DFT results

| Crystal | Space group | Case | Functional | Remark | Calculated band gap [eV] | measured |
|---|---|---|---|---|---|---|
| niobium oxide (NbO2) | I41/amd | -1% biaxial strain in the (110) plane | DFT-LDA | - | 0.0 | unstrained NbO2 (I41/a): band gap = 0.88 eV |
| cadmium lead oxide (CdPb3O4) | - | ultrathin sheet, +0.8% biaxial strain in its plane | GLLB-SC | - | 3.3 | - |
| gold lead phosphide (Au2PbP2) | Cmcm | +0.75% biaxial strain in the (010) plane | GGA-PBE | - | 0.0 | - |
| SnSi4C | Cm | -2.25% biaxial strain in the (010) plane, other dimensions held | GGA-PBE | - | 0.0 | - |
| lithium zinc phosphide (LiZnP) | F-43m | - | HSE06@PBE | - | 2.0 | band gap = 2.04 eV (direct) |
| ZrSiCSn | - | ultrathin sheet, on the lattice of PbSiCSn | PW91 | - | 0.0 | - |
| InGaSc2N4 | R3m | +3% biaxial strain in the (0001) plane, other dimensions held | LAK | - | 1.6 | - |
| h-BN | - | +3% biaxial strain in the (0001) plane | non-SCC DFTB+LJ (tight binding) | - | 3.3 | unstrained BN (hexagonal, P63/mmc): band gap = 6.0 eV (direct) |
| ordered AlP0.5As0.5 | R3m | +1% biaxial strain in the (0001) plane | GGA-PBE | - | 1.4 | - |
| wurtzite GaSb | - | started as Cmc21 | RPBE | - | 0.0 | GaSb (P63mc): band gap = 0.84 eV (nanostructure, monochromated valence EELS onset) |
| ordered Si2.5Ge0.5N4 | Cc | - | GGA-PBEsol | - | 4.1 | - |
| lead telluride (PbTe) | Cmcm | - | GW (G₀W₀@PBE) | - | 0.8 | PbTe (Fm-3m): band gap = 0.32 eV (direct) |
| ordered Sn0.75Ge0.25Te0.75Se0.25 | R3m | -1% biaxial strain in the (0001) plane | GGA-PBE | - | 0.0 | - |
| Cr2OTeI2 | Pmm2 | - | rev-vdW-DF2 | - | 0.0 | - |
| Si2GeN4 | P21/m | -1.2% biaxial strain in the (100) plane | HSE06@PBE | - | 5.4 | - |
| B2 CoAl | Pm-3m | - | optB86b-vdW | - | 0.0 | band gap = 0 eV (metallic, no gap) |
| B6N5As | P-6m2 | on the lattice of B6N5P | DFT-LDA | doubtful: so small a gap may close between the k-points | 0.0 | - |
| LaYB6C6 | R3m | - | GGA-PBEsol | - | 0.0 | - |
| PtMgO2 | R-3m | - | DFT-LDA | - | 0.0 | - |
| silver oxide (AgO) | P42/mmc | +1.6% biaxial strain in the (001) plane, other dimensions held | r²SCAN | - | 0.0 | unstrained AgO (P21/c): band gap = 1.1 eV (upper end of a quoted experimental range) |
| zinc-blende CdTe | - | +2.4% biaxial strain in the (001) plane | GW (G₀W₀@LDA) | - | 1.0 | unstrained CdTe (F-43m): band gap = 1.5 eV (bulk) |
| Co2Ni2SiGe3 | Pm | - | RPBE | - | 0.0 | - |
| AlB2N3 | Cmc21 | - | GGA-PBEsol | - | 4.0 | - |
| GaAl2PAs2 | I-4m2 | - | r²SCAN | - | 1.7 | - |
| 3R-CuGaO2 | - | - | r2SCAN+SOC | - | 1.3 | band gap = 2.55 eV (powder, optical absorption) |
| TiSiO4 | P-6m2 | - | HSE | - | 5.8 | - |
| barium aluminum titanium oxide (BaAl2TiO6) | P4/mmm | - | GW (G₀W₀@PBE) | - | 1.3 | - |
| tin telluride (SnTe) | - | ultrathin sheet | HSE | - | 0.8 | - |
| ordered PtGe0.5Si0.5 | Pmc21 | +1.5% shear strain between [100] and [001] | PW91 | - | 0.0 | - |
| berndtite (SnS2) | P-3m1 | -0.8% biaxial strain in the (0001) plane | GW (G₀W₀@LDA) | - | 2.2 | unstrained SnS2 (P-3m1): band gap = 2.17 eV |
| MoSSe | P-3m1 | - | r²SCAN | - | 0.7 | MoSSe (P3m1): optical gap = 1.78 eV (film, 1 layer, 0 K, photoluminescence of the neutral exciton) |
| rhombohedral CrI3 | - | - | rVV10 | - | 1.1 | CrI3 (R-3): optical gap = 1.51 eV (film, 2 layers, 10 K, transmission absorption spectroscopy) |